Simulation summary

- CdZn3Se4 (space group Amm2), interstitial H, in the growth that favours it most: r2SCAN+rVV10 with HSE06 band edges formation energy in the +1 charge state with the Fermi level at the valence band maximum 0.85 eV, formation energy in the 0 charge state with the Fermi level at the valence band maximum 2.78 eV, formation energy in the -1 charge state with the Fermi level at the valence band maximum 3.57 eV
- Fe₃Ca₂O₈ (space group P-1, triclinic), (-111) face, O-terminated, with O and O beneath, from the bulk band edges: HSE06 valence band maximum below the vacuum level 7.31 eV
- VₓIr₁₋ₓO₂ (x = 0.75) (space group Pmma, orthorhombic), random substitutional alloy: r2SCAN+U (remark: The cell didn't keep the structure that is given, since the atoms of one kind of site moved 0.10 Å together, so its values are those of a distorted form) energy of mixing 13.8 meV atom⁻¹, regular solution parameter Ω 0.221 eV per shared site, net spin magnetic moment per atom 0.25 μB/atom, D_calc 6.50 g/cm³, relative volume deviation from Vegard's law 0.3 %
- AgNb2Se2S4 (space group C2/m): r2SCAN+rVV10 V/N 20.8 Å³ per atom
- MgBaO₂ (space group Cmcm, orthorhombic), Al dopant on a Mg site: HSE06 (+1/0) defect level above the top of the valence band 4.65 eV, (+1/0) defect level below the bottom of the conduction band 0.03 eV
- Al₄AuCaGe₂ (space group R-3m, rhombohedral), (0001) face, terminated by a half layer of Ca, with Ge beneath: r2SCAN surface formation energy 1.02 J/m2
- Ga3AlP4 (space group I-42m), Si on Al's site, in the growth that favours it most: r2SCAN with HSE06 band edges formation energy for EF in the middle of the band gap 0.12 eV
- fluorite calcium fluoride, O dopant on a F site complexed with an Y dopant on a Ca site: HSE06 (+1/0) defect level above the top of the valence band 3.15 eV, (+1/0) defect level below the bottom of the conduction band 6.30 eV
- C18H36La2O18S6 (space group P-1), (1-11) surface, ending in HO (out of CH3O2S) over 2 H, C, CH, O, HOS, CO, CH2OS (out of CH3O2S) and H, from the bulk band edges: r2SCAN+rVV10 valence band maximum below the vacuum level 5.82 eV
- V₃ZnO₈ (space group Iba2, orthorhombic), (110) face, O-terminated, with O and 2 O beneath: r2SCAN+U surface formation energy 0.38 J/m2
- β-silicon nitride, B dopant on a Si site complexed with an O dopant on a N site: HSE06 metastable (0/-1) defect level above the top of the valence band 5.62 eV, metastable (0/-1) defect level below the bottom of the conduction band 0.16 eV, metastable (-1/-2) defect level above the top of the valence band 4.55 eV, metastable (-1/-2) defect level below the bottom of the conduction band 1.22 eV
- SrCu3O4 (space group P4/mmm), (100) surface, ending in half a plane of SrCu over 2 O: r2SCAN outward displacement of the outermost Sr atoms relative to the slab centre -0.73 Å, outward displacement of the outermost Cu atoms relative to the slab centre -1.17 Å
- AlZnAsSe (space group R3m, rhombohedral), neutral missing Se atom, selenium chemical potential at its upper limit: r2SCAN formation energy of the unrelaxed defect 4.56 eV, change in total magnetic moment 0.0 μ_B
- Ga₂Ti₆O (space group Fm-3m, cubic), (111) face, terminated by a half layer of O, with Ti₃Ga beneath, from the bulk band edges: HSE06 valence band maximum below the vacuum level 4.64 eV
- Sr₄SbAsO (space group I4mm, tetragonal), Ni dopant on a Sr site, 4b (0 0.5 0.16), allowed μi giving the lowest defect E_form: r2SCAN+rVV10 with HSE06 band edges formation energy for EF in the middle of the band gap 2.14 eV
- Ti3Sn (space group Cmcm): r2SCAN nearest-neighbour Ti–Ti distance 2.79 Å, distance between the nearest titanium and tin atoms 2.87 Å
- zinc-blende indium(III) phosphide (space group F-43m, cubic), Mg dopant on an In site complexed with antisite P on the In sublattice: r2SCAN ΔE relative to the closest pair (lowest found, q = +1, d = 5.91 Å) 0.18 eV
- FeLa₃O₇ (space group Cmcm, orthorhombic): r2SCAN magnetisation μ0M 0.23 T
- Ga₄HgAs₄Se (space group R3m, rhombohedral), missing Hg atom: r2SCAN+rVV10 with HSE06 band edges (0/-1) defect level above the top of the valence band 0.02 eV, (0/-1) defect level below the bottom of the conduction band 0.96 eV, (-1/-2) defect level above the top of the valence band 0.10 eV, (-1/-2) defect level below the bottom of the conduction band 0.89 eV
- dolomite CaMg(CO3)2 (space group R-3), (0001) surface, ending in half a plane of Mg over CO3, from the bulk band edges: r2SCAN valence band maximum below the vacuum level 6.89 eV
- InTi₂C (space group P6₃/mmc, hexagonal), neutral missing C atom, carbon chemical potential at its upper limit: r2SCAN formation energy of the unrelaxed defect 3.75 eV, change in total magnetic moment 0.0 μ_B
- ordered AgGaSe₀.₅S₁.₅ (space group C2, monoclinic), Mg dopant on a Ga site, at the allowed chemical potentials that minimize its formation energy: r2SCAN with HSE06 band edges formation energy in the 0 charge state with the Fermi level at the valence band maximum 1.33 eV, formation energy in the -1 charge state with the Fermi level at the valence band maximum 1.42 eV
- PtRuY₂ (space group P4/mmm, tetragonal), (102) face, PtRuY2-terminated, with PtRuY2 beneath: r2SCAN outward displacement of the outermost Y atoms relative to the slab centre 0.05 Å, outward displacement of the outermost Pt atoms relative to the slab centre -0.16 Å, outward displacement of the outermost Ru atoms relative to the slab centre -0.24 Å
- NiTi4S8 (space group C2/m), (100) surface, ending in half a plane of S over half a plane of Ti, half a plane of Ti, half a plane of S and S: r2SCAN surface formation energy 0.45 J/m2
- α-beryllium iodide, interstitial H, at the allowed chemical potentials that minimize its formation energy: r2SCAN+rVV10 with HSE06 band edges formation energy in the +1 charge state with the Fermi level at the valence band maximum 0.66 eV, formation energy in the 0 charge state with the Fermi level at the valence band maximum 2.92 eV, formation energy in the -1 charge state with the Fermi level at the valence band maximum 3.90 eV
- Rh₅SrAs₂ (space group Immm, orthorhombic), (103) face, As-terminated, with 2 Rh beneath: r2SCAN outward displacement of the outermost As atoms relative to the slab centre -0.04 Å
- Lu₂Ba₃O₆ (space group I4/mmm, tetragonal), (101) face, LuO-terminated, with O beneath, from the bulk band edges: r2SCAN valence band maximum below the vacuum level 4.08 eV
- Ga₃Fe₂ (space group P-3m1, trigonal), (10-10) face, terminated by a half layer of Ga, with FeGa beneath: r2SCAN surface formation energy 1.43 J/m2
- Gd2MoO6 (space group C2/c), (010) surface, ending in 2 O over 2 O, 2 O and 3 Gd, from the bulk band edges: r2SCAN electron affinity χ 4.53 eV
- BaZrO3 (space group I4/mcm), interstitial O: r2SCAN with HSE06 band edges (remark: further charges may be stable) (0/-2) defect level above the top of the valence band 2.52 eV, (0/-2) defect level below the bottom of the conduction band 2.18 eV
- half-Heusler BiCoZr, (100) face, terminated by a half layer of Co, with ZrBi beneath: r2SCAN surface formation energy 1.71 J/m2
- rutile titania, (101) face, O-terminated, with Ti beneath, from the bulk band edges: r2SCAN valence band maximum below the vacuum level 6.95 eV; vs experimental value: TiO2 (P42/mnm): ionisation energy = 8.2 eV ((110) face)